{"formula": "TiNbO4", "sg": "No. 65", "xc": "SevenNet-0 (machine-learned potential)", "max. Γ phonon freq. (computed cell) [1/cm]": 626.6}
{"formula": "MgVO2", "sg": "No. 12", "case": "-1% uniaxial strain parallel to [100]", "xc": "GGA-PBEsol", "max. Γ phonon freq. (computed cell) [1/cm]": 571.2, "highest spin magnetic moment among all atomic sites [Bohr magnetons]": 2.134, "E_strained − E_unstrained [meV per atom]": 0.821, "uniaxial stress (tension positive) [GPa]": -2.571}
{"formula": "Sc3Br2ClI6", "sg": "No. 8", "xc": "r²SCAN+D3(BJ)", "max. Γ phonon freq. (computed cell) [1/cm]": 428.9, "mixing enthalpy with respect to Cm ScBrI2 and Cm ScClI2 [meV per atom]": 0.071}
{"formula": "AuCNS", "sg": "Pnnm", "xc": "r²SCAN", "max. Γ phonon freq. (computed cell) [1/cm]": 2197}
{"formula": "PbZrO3", "sg": "No. 11", "xc": "GGA-PBEsol", "max. Γ phonon freq. (computed cell) [1/cm]": 640.4}
{"formula": "Sr2TeCl2", "sg": "No. 164", "xc": "rVV10", "max. Γ phonon freq. (computed cell) [1/cm]": 190.7}
{"formula": "BaSc2HfO6", "sg": "No. 146", "xc": "r²SCAN", "max. Γ phonon freq. (computed cell) [1/cm]": 685.2}
{"formula": "Rb2NbSeBr3Cl2", "sg": "Fmm2", "xc": "r²SCAN", "max. Γ phonon freq. (computed cell) [1/cm]": 342.1, "mixing enthalpy with respect to I4mm Rb2NbSeCl5 and I4mm Rb2NbSeBr5 [meV per atom]": -1.950}
{"formula": "RbFeSe2", "sg": "No. 15", "case": "biaxial ε∥ = +0.8%, (010) plane", "xc": "HSE", "max. Γ phonon freq. (computed cell) [1/cm]": 300.3, "highest spin magnetic moment among all atomic sites [Bohr magnetons]": 3.744, "E_strained − E_unstrained [meV per atom]": 0.483, "half-trace of the in-plane stress tensor (compression negative) [GPa]": 0.305, "expt.": "unstrained RbFeSe2 (C2/c): ordered moment = 2.66 μB (powder, for Fe, neutron diffraction)"}
{"formula": "LiN3", "sg": "C2/m", "xc": "r²SCAN", "max. Γ phonon freq. (computed cell) [1/cm]": 2213}
{"formula": "L12 Pd3Sn", "sg": "Pm-3m", "xc": "SevenNet-0 (machine-learned potential)", "max. Γ phonon freq. (computed cell) [1/cm]": 177.5}
{"formula": "Mg2MoO5", "sg": "No. 63", "xc": "HSE", "max. Γ phonon freq. (computed cell) [1/cm]": 886.2}
{"formula": "BaCaAg2P2", "sg": "No. 164", "xc": "r²SCAN", "max. Γ phonon freq. (computed cell) [1/cm]": 286.8}
{"formula": "Sn3Si2Ge", "sg": "No. 8", "xc": "r²SCAN", "max. Γ phonon freq. (computed cell) [1/cm]": 382.8, "mixing enthalpy with respect to Imm2 SnGe and Imm2 SnSi [meV per atom]": 11.72}
{"formula": "Ir4Se3SF4", "sg": "R3m", "xc": "HSE06+D3", "max. Γ phonon freq. (computed cell) [1/cm]": 425.9, "mixing enthalpy with respect to R3m IrSF and R3m IrSeF [meV per atom]": 0.056}
{"formula": "ordered Si0.25Ge0.75O2", "sg": "No. 1", "xc": "r²SCAN", "max. Γ phonon freq. (computed cell) [1/cm]": 1046, "mixing enthalpy with respect to I-4 SiO2 and I-4 GeO2 [meV per atom]": 7.475}
{"formula": "Ga4AlP2Bi2Sb", "sg": "No. 8", "xc": "r²SCAN", "max. Γ phonon freq. (computed cell) [1/cm]": 400.0, "mixing enthalpy with respect to Cm Ga4AlP2Sb3 and Cm Ga4AlP2Bi3 [meV per atom]": 3.695}
{"formula": "Mg2SO", "sg": "No. 65", "xc": "LDA", "max. Γ phonon freq. (computed cell) [1/cm]": 557.0, "mixing enthalpy with respect to P42/mnm MgS and P42/mnm MgO [meV per atom]": 66.00}
{"formula": "Y2Co2In", "sg": "No. 71", "xc": "MACE-MPA-0 (machine-learned potential)", "max. Γ phonon freq. (computed cell) [1/cm]": 231.5}
{"formula": "Sc3WZn2", "sg": "No. 123", "xc": "PET-OMat-S (machine-learned potential)", "max. Γ phonon freq. (computed cell) [1/cm]": 228.8}
{"formula": "GeS2", "sg": "No. 4", "xc": "r²SCAN", "max. Γ phonon freq. (computed cell) [1/cm]": 430.1}
{"formula": "Nb2SeS", "sg": "Pmm2", "xc": "PET-OMAD-S (machine-learned potential)", "max. Γ phonon freq. (computed cell) [1/cm]": 347.1, "mixing enthalpy with respect to P-6m2 NbS and P-6m2 NbSe [meV per atom]": 3.181}
{"formula": "antiperovskite Ca3PbO", "sg": "No. 221", "xc": "LDA", "max. Γ phonon freq. (computed cell) [1/cm]": 359.0}
{"formula": "RbCdF2Br", "sg": "No. 99", "xc": "GGA-PBEsol", "max. Γ phonon freq. (computed cell) [1/cm]": 404.7}